Computed values

| formula | space group | system | theory | remark | result | experiment |
|---|---|---|---|---|---|---|
| Mn₂FeC₆As₆ | P3̄1m, #162 | - | PBEsol | - | max. atomic spin moment m_s 3.909 Bohr magnetons | - |
| KRbCrH5 | Pmmm | - | r2SCAN+rVV10 | not the ground state | max. atomic spin moment m_s 2.338 Bohr magnetons | - |
| Rb2LiMoF6 | Fm-3m | on the lattice of K2LiMoF6 | MS0 | - | max. atomic spin moment m_s 2.556 Bohr magnetons | - |
| CoC₂N₂S₂ | C2/m, #12 | pressurized to 0.5 GPa | r2SCAN+rVV10 | - | max. atomic spin moment m_s 2.471 Bohr magnetons | CoC2N2S2 (C2/m) at ambient pressure: ordered moment = 3.02 μB (for Co, 1.5 K, neutron powder diffraction) |
| MnBeZn₂O₄ | I4̄2m, #121 | under uniaxial strain of -2.4% in the [110] direction | HSE06 | - | max. atomic spin moment m_s 4.239 Bohr magnetons; strain energy per atom 2.952 meV per atom; stress along the uniaxial loading direction (positive for tension) -3.684 GPa | - |
| OsAlCl₆ | R3̄m, #166 | - | HSE12 | not the ground state | max. atomic spin moment m_s 0.871 Bohr magnetons | - |
| MnPdPt₂O₆ | Cmmm, #65 | - | HSE06 | not the ground state | max. atomic spin moment m_s 4.484 Bohr magnetons; energy of mixing ΔE_mix (reference states: MnPt₃O₆ and MnPd₃O₆, both in space group Cmmm) -59.77 meV per atom | - |
| PbRuTeO₆ | P312, #149 | pressurized to 10 GPa | LDA | - | max. atomic spin moment m_s 0.991 Bohr magnetons | - |
| ilmenite-type MnNiO₃ | - | ε_biax = -3% in the (0001) plane, all other strains zero | r2SCAN | - | max. atomic spin moment m_s 2.447 Bohr magnetons; strain energy per atom 29.78 meV per atom; average of the two in-plane principal stresses (tension taken as positive) -18.23 GPa | unstrained MnNiO3 (R-3): ordered moment = 2.2 μB (for Mn, neutron diffraction) |
| CoGa₂Se₄ | I4̄2m, #121 | +1.5% (001) biaxial strain | r2SCAN+rVV10 | - | max. atomic spin moment m_s 2.378 Bohr magnetons; strain energy per atom 2.625 meV per atom; average of the two in-plane principal stresses (tension taken as positive) 1.177 GPa | - |
| CoSnF6 | R-3 | - | LDA | doubtful: it relaxed to a cell whose proportions differ from the given one's by over 8% | max. atomic spin moment m_s 2.631 Bohr magnetons | - |
| gadolinium disilicate | C2/m, #12 | -0.75% (100) biaxial strain | r2SCAN+SOC | - | max. atomic spin moment m_s 6.731 Bohr magnetons; largest orbital moment magnitude on any atom 0.005 Bohr magnetons | - |